DFT results

ordered Si0.5Ge0.5 in R-3m, -2% uniaxial strain along [11-20] by PET-OMat-S (machine-learned potential) (remark: without LO-TO splitting) → highest zone-center phonon 459 cm⁻¹; vs measured: Si0.5Ge0.5 (diamond-type random alloy, Fd-3m): highest zone-centre phonon = 490 cm⁻¹ (film, 300 K, Raman scattering)
WS2 (tungsten sulfide) in P6_3/mmc, +2.4% biaxial strain in the (0001) plane by optB86b-vdW (remark: without LO-TO splitting) → highest zone-center phonon 421 cm⁻¹; vs measured: unstrained WS2 (P63/mmc): highest zone-centre phonon = 438.3 cm⁻¹ (powder, 300 K, infrared reflectance)
rock-salt LaSe in Fm-3m by MS2 (remark: without LO-TO splitting) → highest zone-center phonon 184 cm⁻¹
Li2WO3 (lithium tungsten oxide) in C2/c by PET-OMat-S (machine-learned potential) (remark: doubtful: it relaxed to a cell whose proportions differ from the given one's by over 8%; without LO-TO splitting) → highest zone-center phonon 751 cm⁻¹
GeSi3 in Pmn21, +3% biaxial strain in the (010) plane, other dimensions held by PBEsol (remark: without LO-TO splitting) → highest zone-center phonon 464 cm⁻¹; vs measured: Si0.75Ge0.25 (diamond-type random alloy, Fd-3m): highest zone-centre phonon = 502 cm⁻¹ (film, 300 K, Raman scattering)
LuTe (lutetium telluride) in Fm-3m, on the lattice of LuSe by PET-OMAD-S (machine-learned potential) (remark: without LO-TO splitting) → highest zone-center phonon 192 cm⁻¹
GaNbC2 (gallium niobium carbide) in P6_3mc by PBEsol (remark: without LO-TO splitting) → highest zone-center phonon 773 cm⁻¹
Ga3AlAs3Bi in Pm by GFN1-xTB (tight binding) (remark: without LO-TO splitting) → highest zone-center phonon 297 cm⁻¹
NaMgAs (sodium magnesium arsenide) in P4/nmm, +2.4% biaxial strain in the (001) plane by SevenNet-0+D3(BJ) (machine-learned potential) (remark: without LO-TO splitting) → highest zone-center phonon 280 cm⁻¹
AlNbC2 (aluminum niobium carbide) in P6_3mc by PBEsol (remark: without LO-TO splitting) → highest zone-center phonon 781 cm⁻¹
anatase TiO2, +2% uniaxial strain along [001], other dimensions held by GFN1-xTB (tight binding) (remark: without LO-TO splitting) → highest zone-center phonon 527 cm⁻¹; vs measured: unstrained TiO2 (anatase, I41/amd): highest zone-centre phonon = 639 cm⁻¹ (powder, Raman)
Hf3ZrC3O in Pmmm by MACE-MPA-0 (machine-learned potential) (remark: without LO-TO splitting) → highest zone-center phonon 585 cm⁻¹
In6PAs5 in P3m1 by GFN1-xTB (tight binding) (remark: without LO-TO splitting) → highest zone-center phonon 335 cm⁻¹
GaAl2BN4 in Pm by PET-OMat-S (machine-learned potential) (remark: without LO-TO splitting) → highest zone-center phonon 887 cm⁻¹
Na2AgSbBr6 in Fm-3m by SevenNet-l3i5 (machine-learned potential) (remark: without LO-TO splitting) → highest zone-center phonon 171 cm⁻¹
Li2VNbO6 (lithium vanadium niobium oxide) in R3 by CHGNet 0.3.0 (machine-learned potential) (remark: without LO-TO splitting) → highest zone-center phonon 806 cm⁻¹
ordered In0.5Al0.5P0.25Sb0.25As0.5 in C2 by PBE (remark: without LO-TO splitting) → highest zone-center phonon 394 cm⁻¹
In2TeSe in R3m by LDA (remark: without LO-TO splitting) → highest zone-center phonon 220 cm⁻¹
ordered GaTe0.5Se0.5, 2D sheet, +1% uniaxial strain in its plane, at right angles to a shortest lattice vector by r2SCAN (remark: without LO-TO splitting) → highest zone-center phonon 290 cm⁻¹
2H-SiC in P63mc by PBEsol (remark: without LO-TO splitting) → highest zone-center phonon 824 cm⁻¹; vs measured: SiC (3-layer polytype, F-43m): highest zone-centre phonon = 795 cm⁻¹ (Raman)
ZrSnSe4 (zirconium tin selenide), 2D sheet by MACE-MPA-0 (machine-learned potential) (remark: without LO-TO splitting) → highest zone-center phonon 205 cm⁻¹
InAlO3 in P63/mmc, +2% biaxial strain in the (10-10) plane, other dimensions held by PET-OMAD-S (machine-learned potential) (remark: without LO-TO splitting) → highest zone-center phonon 694 cm⁻¹
RuNiAl2 intermetallic in P4/mmm by PBEsol (remark: without LO-TO splitting) → highest zone-center phonon 387 cm⁻¹
BeTeO4 in I-4 by MACE-MPA-0 (machine-learned potential) (remark: without LO-TO splitting) → highest zone-center phonon 789 cm⁻¹